Lattice constant a: theory against experiment

### Sr2FeO3Cl (P4/nmm)
| source | value | notes |
|---|---|---|
| r2SCAN | 3.938 Å | calculated |
| r²SCAN+D3(BJ) | 3.928 Å | calculated |
| PBEsol | 3.879 Å | calculated |
| experiment | 3.92 Å | - |

### layered LiMoO2 (R-3m)
| source | value | notes |
|---|---|---|
| r2SCAN | 2.768 Å | calculated |
| PBEsol | 2.756 Å | calculated |
| experiment | 2.866 Å | neutron powder diffraction |

### KCrS2 (R-3m)
| source | value | notes |
|---|---|---|
| PBE | 3.668 Å | calculated |
| r2SCAN | 3.648 Å | calculated |
| PBEsol | 3.608 Å | calculated |
| experiment | 3.602 Å | F5_1 |
| experiment | 3.62 Å | NaHF2 type, hexagonal axes |

### Li3LaBi2 (P-3m1)
| source | value | notes |
|---|---|---|
| PBEsol | 4.687 Å | calculated |
| HSE06 | 4.712 Å | calculated |
| experiment | 4.701 Å | 200 K, diffraction |

### NaBrO3 (P213)
| source | value | notes |
|---|---|---|
| AM05 | 6.789 Å | calculated |
| r2SCAN | 6.66 Å | calculated |
| LDA | 6.492 Å | calculated |
| revPBE | 7.031 Å | calculated |
| PBEsol | 6.673 Å | calculated |
| r²SCAN+D4 | 6.633 Å | calculated |
| PBE | 6.83 Å | calculated |
| PBE0 | 6.737 Å | calculated |
| experiment | 6.707 Å | gamma-irradiated to 5.11 Mrad, X-ray symmetric focusing camera |

### Ta3Co3C (Fd-3m)
| source | value | notes |
|---|---|---|
| PBE | 11.3 Å | calculated |
| experiment | 11.618 Å | eta (filled Ti2Ni type) |

### CaGa2P2 (P63/mmc)
| source | value | notes |
|---|---|---|
| PBE | 3.869 Å | calculated |
| experiment | 3.824 Å | hexagonal, single crystal, 200 K |

### CoSb2O6 (P-31m)
| source | value | notes |
|---|---|---|
| PBEsol | 5.198 Å | calculated |
| experiment | 5.132 Å | powder XRD |